{"compound": "Li2NbAsO6", "space_group": "R3, no. 146", "system": "uniaxially strained by +3% along [0001]", "method": "GLLB-SC", "theoretical lowest direct band-gap energy E_dir [eV]": 5.362}
{"compound": "Ge2SeTe", "space_group": "R-3m, no. 166", "method": "HSE06@PBE", "theoretical lowest direct band-gap energy E_dir [eV]": 0.453}
{"compound": "Ca2H2ClBr", "space_group": "P4mm, no. 99", "system": "-1% equibiaxial strain in (001)", "method": "HSE06", "theoretical lowest direct band-gap energy E_dir [eV]": 5.184}
{"compound": "SnGeS2", "space_group": "Pmn2_1, no. 31", "system": "8 GPa", "method": "PBEsol0", "theoretical lowest direct band-gap energy E_dir [eV]": 1.911}
{"compound": "Mo4Se4TeS3", "space_group": "Cm", "system": "+1% uniaxial strain along [100]", "method": "PBE+D3(BJ)", "theoretical lowest direct band-gap energy E_dir [eV]": 1.076}
{"compound": "PbSrTi2O6", "space_group": "Pmm2, no. 25", "method": "PBEsol+U", "theoretical lowest direct band-gap energy E_dir [eV]": 3.132}
{"compound": "NbN", "space_group": "I4_1md, no. 109", "system": "ε_biax = +2% in the (100) plane, all other strains zero", "method": "PBE", "theoretical lowest direct band-gap energy E_dir [eV]": 0.554}
{"compound": "SnHfSiO6", "space_group": "P2", "system": "+1% biaxial strain in the (001) plane", "method": "HSE06@PBE", "theoretical lowest direct band-gap energy E_dir [eV]": 5.052}
{"compound": "BN", "system": "2D sheet, +2.4% uniaxial strain along the shortest lattice vector, other dimensions fixed", "method": "PBE", "theoretical lowest direct band-gap energy E_dir [eV]": 4.591}
{"compound": "Ga3AlP3As", "space_group": "Cm, no. 8", "system": "uniaxially strained by -3% along [010]", "method": "PBEsol", "theoretical lowest direct band-gap energy E_dir [eV]": 1.367}
{"compound": "Hf2TeSeS2", "system": "sheet, +1% biaxial strain in its plane", "method": "rSCAN", "theoretical lowest direct band-gap energy E_dir [eV]": 1.128}
{"compound": "rocksalt SrSe", "expt.": "smallest direct gap 4.47 eV (NaCl structure, 2 K, at X)", "method": "GW (G0W0@LDA)", "theoretical lowest direct band-gap energy E_dir [eV]": 3.923}
{"compound": "Ta2VNbO10", "space_group": "Amm2", "method": "PBE0", "theoretical lowest direct band-gap energy E_dir [eV]": 4.026}
{"compound": "Pb2ZrGeN4", "space_group": "Cm, no. 8", "system": "ε_biax = -3% in the (100) plane, all other strains zero", "method": "HSE06@PBE", "theoretical lowest direct band-gap energy E_dir [eV]": 2.771}
{"compound": "MgZnO2", "space_group": "Cm", "expt.": "MgZnO2 (alloy, P63mc): band gap 4.5 eV (film)", "method": "PBE", "theoretical lowest direct band-gap energy E_dir [eV]": 1.746}
{"compound": "Mo2SSe3", "space_group": "P-3m1, no. 164", "system": "ε_biax = +1.5% in the (0001) plane, all other strains zero", "method": "HSE06@PBE", "theoretical lowest direct band-gap energy E_dir [eV]": 1.666}